First-principles data

crystal & symmetry & lab value & theory & volume [Å³ per atom] \\
\hline
LiMn2FeO4 & Pmn21 & - & DFT-r2SCAN & 11.9 \\
La2CrOsO6 & P21/c, No. 14 & - & DFT-r2SCAN & 12.3 \\
BiMgO2Br & P21/m & - & vdW-DF3-opt2 & 19.5 \\
Ba3Cr3N8 & Cmm2 & - & DFT-r2SCAN & 16.8 \\
GdPt2HgIn6 & I4/mmm, No. 139 & - & DFT-r2SCAN & 22.8 \\
NiMnO3 & Cmcm & - & r2SCAN+rVV10 & 9.8 \\
rhenium(IV) chloride (ReCl4) & P21212, No. 18 & - & r2SCAN+rVV10 & 22.7 \\
CsFe2O3Cl & R3m & - & DFT-PBE & 27.4 \\
cadmium diiodide (CdI2) & R-3m, No. 166 & volume 35.47 Å³/atom (diffraction) & HSE06+D3 & 34.3 \\
Na7Fe2S6 & C2/m & - & DFT-r2SCAN & 21.7 \\
RbTiI3 & Pnma, No. 62 & RbTiI3 (P63cm): volume 38.58 Å³/atom (diffraction) & r2SCAN+rVV10 & 37.9 \\
LiNb2Se & P4/nmm, No. 129 & - & r2SCAN+rVV10 & 16.1 \\
(Cl2O)(Cl2)2·H2O & P21, No. 4 & - & r2SCAN+D4 & 20.5 \\
sodium acid fluoride (NaHF2) & R-3m, No. 166 & volume 11.98 Å³/atom (diffraction) & DFT-HSE06 & 12.0 \\
SrPa2O6 & P-31m, No. 162 & - & DFT-r2SCAN & 17.0 \\
K3Au3BiSb & R3m, No. 160 & - & DFT-r2SCAN & 31.0 \\
LaCoSi3 & I4mm, No. 107 & - & DFT-r2SCAN & 16.7 \\
Li3AgGe & R3m & - & r2SCAN+rVV10 & 15.2 \\
Li3NiCoMnO6 & C2, No. 5 & - & r2SCAN+U & 8.4 \\
Li2NbReAl2 & P4/nmm, No. 129 & - & DFT-r2SCAN & 17.0 \\
Sc2AlSi2 & P4/mbm & - & DFT-r2SCAN & 17.3 \\
Eu2(CN2)Cl2 & C2/m, No. 12 & volume 20.79 Å³/atom (diffraction) & DFT-r2SCAN & 20.5 \\
HfTa3VC5 & Cm, No. 8 & - & DFT-r2SCAN & 11.1 \\
Sc5Ru3 & P63/mcm, No. 193 & - & DFT-r2SCAN & 18.8 \\
Ba2Zn2TiN4 & P42/mcm, No. 132 & - & r2SCAN+rVV10 & 15.7 \\
CuFe3S5 & Cc, No. 9 & - & DFT-r2SCAN & 20.0 \\
cubic dimagnesium germanide & - & - & DFT-r2SCAN & 21.5 \\
Li4MgCr2H12 & C2/m, No. 12 & - & DFT-r2SCAN & 8.9 \\
Ba2RhNbO6 & P4/mmm, No. 123 & - & DFT-r2SCAN & 13.3 \\
potassium germanium tribromide (KGeBr3) & Imma, No. 74 & - & r2SCAN+rVV10 & 31.3 \\
ZrMnSb & F-43m, No. 216 & - & DFT-PBE & 20.5 \\
Ba2TiPoO6 & R3m, No. 160 & - & DFT-HSE06 & 14.9 \\